## V₂WCN₂ [Amm2, #38]
GGA-PBEsol results
mean density of states in a window of roughly ±0.2 eV centred on EF: 0.148 states/eV per atom

## In2GaSbAs4 [I-4]
PBE+D3(BJ) results
mean density of states in a window of roughly ±0.2 eV centred on EF: 0.260 states/eV per atom

## CaCuOS [Pmmm, #47]
PBE+U results
remark: doubtful
mean density of states in a window of roughly ±0.2 eV centred on EF: 0.256 states/eV per atom

## ferrous oxide [F-43m, #216], on the lattice of FeN
LDA results
mean density of states in a window of roughly ±0.2 eV centred on EF: 0.878 states/eV per atom
mean carrier speed at the Fermi energy: 2.982 10⁵ m/s
largest atomic spin magnetic moment: 0.230 μ_B
observed: FeO (Fm-3m): ordered moment = 4.03 μB (for Fe, for the composition Fe₀.₉₉O, at 8 K, by neutron diffraction, on a powder)

## corundum vanadium trioxide [R-3c, #167]
GGA-PBE results
remark: doubtful
mean density of states in a window of roughly ±0.2 eV centred on EF: 0.266 states/eV per atom
electron spin polarization in an energy window around EF: 30.83 %

## Fe₂PtNi [P3m1, #156]
GGA-PBE results
mean density of states in a window of roughly ±0.2 eV centred on EF: 1.022 states/eV per atom
mean carrier speed at the Fermi energy: 2.867 10⁵ m/s
electron spin polarization in an energy window around EF: -64.80 %
largest atomic spin magnetic moment: 2.780 μ_B
Drude ħω_p (rms average over x, y and z): 5.815 eV
ħω_p,ab: 6.449 eV

## TiWN₂ [P4/mmm, #123]
LDA results
mean density of states in a window of roughly ±0.2 eV centred on EF: 0.558 states/eV per atom
mean carrier speed at the Fermi energy: 6.329 10⁵ m/s

## Mg3CuO4 [Pm-3m], -0.5% biaxial strain in the (001) plane
optB88-vdW results
mean density of states in a window of roughly ±0.2 eV centred on EF: 0.168 states/eV per atom

## HfWN2 [P-6m2], -2.4% uniaxial strain along [0001]
GGA-PBEsol results
mean density of states in a window of roughly ±0.2 eV centred on EF: 0.379 states/eV per atom

## rock-salt cadmium(II) selenide
WC+SOC results
remark: doubtful
mean density of states in a window of roughly ±0.2 eV centred on EF: 0.206 states/eV per atom

## HfWAlC [P-6m2, #187], at 4 GPa
GGA-PBEsol results
mean density of states in a window of roughly ±0.2 eV centred on EF: 0.532 states/eV per atom

## La2Sc2Si3 [P-6m2], on the lattice of La2Y2Si3
GGA-PBEsol results
mean density of states in a window of roughly ±0.2 eV centred on EF: 1.118 states/eV per atom